DFT (r2SCAN) gives the Zr-Rh-Cu compound Zr4RhCu (space group P4/nbm) a net magnetic moment μ of 0.00 μ_B/atom.
hybrid DFT (HSE06) predicts that C1 K2 N2 (space group C2/m) has a theoretical minimum direct energy gap of 4.74 eV.
DFT-PBE gives ZrCuGeSb (space group P4/nmm) a net magnetic moment μ of 0.00 μ_B/atom.
r2SCAN+D4 gives N1 Nb1 O7 Te1 (space group C2) a formation enthalpy of -1.31 eV per atom.
DFT-PBEsol predicts that Li2PtP (lithium platinum phosphide) (space group P63/mmc) has a formation enthalpy of -0.73 eV per atom.
DFT (r2SCAN) predicts that RbPb2Ta3O10 (space group Amm2) has a V/N of 15.0 Å³ per atom.
hybrid DFT (HSE06) predicts that Mg2SnGeP4 (space group I-42m) has a theoretical minimum direct energy gap of 1.27 eV.
DFT (r2SCAN) gives Ta5Ge3 (tantalum germanide) (space group I4/mcm) a V/N of 16.5 Å³ per atom.
r2SCAN, averaged at 300 K gives As1 Cr1 O4 (space group Cmmm) an average hole effective mass of 2.75 mₑ.
DFT (r2SCAN) gives Rh2BeP2 (space group P42/nmc) a density of 6.16 g cm⁻³, an E_hull (compound itself excluded from the hull) of 267 meV/atom, a cohesive energy Ec of 4.75 eV per atom and a total density of states (TDOS) at EF of 0.56 per eV per atom.
PBEsol, with the gap widened to HSE06's gives LiBaP (lithium barium phosphide) (space group P63/mmc) (carriers: electrons) an ε∞ (scissor-corrected to the HSE06 gap) of 7.5 and a static dielectric constant with the band gap corrected to the HSE06 value of 31.3.
r2SCAN+rVV10 gives ScNiAs (scandium nickel arsenide) (space group Pnma) a formation enthalpy of -1.11 eV per atom.
r2SCAN+rVV10, from the optical spectrum gives Sc3RhC4 (space group Immm) a plasma frequency of the conduction electrons of 3.54 eV.
DFT (r2SCAN) predicts that B1 Be2 Li1 S4 (space group I-4) has a net magnetic moment μ of 0.00 μ_B/atom.
DFT (r2SCAN) predicts that LaScS3 (lanthanum scandium sulfide) (space group Cmcm) (temperature: 300) has a ratio of maximum to minimum directional lattice thermal conductivity at room temperature from the Boltzmann transport equation with the r2SCAN functional of 1.72, a ratio of coherence conductivity κc to total lattice thermal conductivity κL at room temperature (BTE with the r2SCAN functional) of 5 % and a four-phonon contribution to the total scattering rate of heat-carrying phonons at room temperature (BTE, r2SCAN) of 6 %.
hybrid DFT (HSE06) predicts that CsCuZrS3 (cesium copper zirconium sulfide) (space group Cmcm) has a theoretical minimum direct energy gap of 1.52 eV. When CsCuZrS3 (Cmcm) is measured, the band gap is 1.42 eV (diffuse reflectance).
DFT (r2SCAN) gives 1T-NbS2 a density of 4.27 g cm⁻³, a cohesive energy Ec of 5.28 eV per atom and a total density of states (TDOS) at EF of 0.669 per eV per atom. In the lab, NbS2 (phase not stated) shows a density of 4.4 g/cm³ and a cohesive energy of 5.68 eV per atom.
r2SCAN+rVV10 gives Y2WO6 (yttrium tungsten oxide) (space group C2/c) a V/N of 12.5 Å³ per atom. Experiment gives Y2WO6 (P212121) a volume of 13.01 Å³/atom (diffraction).
r2SCAN with the coupling to phonons predicts that PbNbS2 (space group P-6m2) has an electronic specific heat coefficient γ calculated with r2SCAN of 3.70 mJ/(mol K²).
r2SCAN+rVV10 predicts that Hg2BO3 (space group C2) has a density of 8.19 g cm⁻³ and a cohesive energy Ec of 3.94 eV per atom.
hybrid DFT (HSE06) predicts that Al2 B2 Ba1 O7 (space group R32) has a net magnetic moment μ of 0.00 μ_B/atom.
DFT-PBEsol predicts that the Lu-Sc-Ir compound LuScIr2 (space group Fm-3m) has a phonon-limited resistivity along the most conductive direction at room temperature, including spin-orbit coupling of 6.48 μΩ·cm, a resistivity anisotropy ρ_max/ρ_min with SOC of 1, a Ziman resistivity ρe-ph at T = 77 K with spin-orbit coupling (SOC) of 1.19 μΩ·cm, a temperature coefficient of the phonon-limited resistivity at room temperature with spin-orbit coupling of 0.356 % per K, a τ_Drude (300 K, SOC) of 85.5 fs and a PBEsol plasma energy including spin-orbit coupling of 2.97 eV.
DFT-PBEsol predicts that Li2Sn4Sb3 (lithium tin antimonide) (space group R-3m) has a net magnetic moment μ of 0.00 μ_B/atom.
DFT (r2SCAN) gives Cs2OsWO8 (space group I-42m) (remark: without LO-TO splitting) a highest-frequency Γ mode without LO–TO splitting of 1010 cm-1.
DFT (r2SCAN) predicts that BaPbW2O8 (barium lead tungsten oxide) (space group I-4m2) has a formation enthalpy of -2.42 eV per atom.
an optimally tuned hybrid (PBE-based) predicts that GaB2F7 (space group P1) has an optimally tuned αSR of 61.6 % and a WF spread Ω for the orbital used to tune the hybrid of 3.52 Å².
DFT (r2SCAN) gives antiperovskite Mn3CuN a Fermi velocity (RMS average) of 4.06 10⁵ m/s and an ω_p²(majority spin) − ω_p²(minority spin) of 4.8 eV².
r2SCAN+rVV10 predicts that BaI4 (barium iodide) (space group P-1) has a formation enthalpy of -1.23 eV per atom.
hybrid DFT (HSE06) predicts that Cl2 I1 P1 Zn3 (space group Pm) has a theoretical minimum direct energy gap of 2.85 eV.
r2SCAN+D3 predicts that Rb3NbS4 (rubidium niobium sulfide) (space group I-43m) has a density of 3.12 g cm⁻³ and an E_hull (compound itself excluded from the hull) of 52 meV/atom.
HSE06+D3 gives F3 Sb1 (space group C2/c) a theoretical minimum direct energy gap of 5.13 eV, a density of 4.42 g cm⁻³ and an E_hull (compound itself excluded from the hull) of 46 meV/atom. When F3 Sb1 (Ama2) is measured, the density is 4.38 g/cm³ (288 to 298 K).
DFT (r2SCAN) predicts that Li2 Nb1 O6 Sb1 (space group C2) has a r2SCAN-calculated ε_inf of 3.79.